DFT results

Task: estimate the PBEsol result for YPdP in No. 194 (+3% equibiaxial strain in (0001)).
Answer: calculated bandgap 0.00 eV

Task: estimate the HSE06 result for BeZnTe2 in P-4m2 (+0.75% uniaxial strain along [001]).
Answer: calculated direct gap E$_{g}$,dir 2.861 eV

Task: estimate the WC result for Heusler TaCo$_{2}$Al.
Answer: net spin moment 0.49 Bohr magnetons per atom
When it is measured, the saturation moment per atom is 0.375 μB.

Task: estimate the WC result for Ag2CuSbS4 in I-42m.
Answer: heat of formation -0.12 eV per atom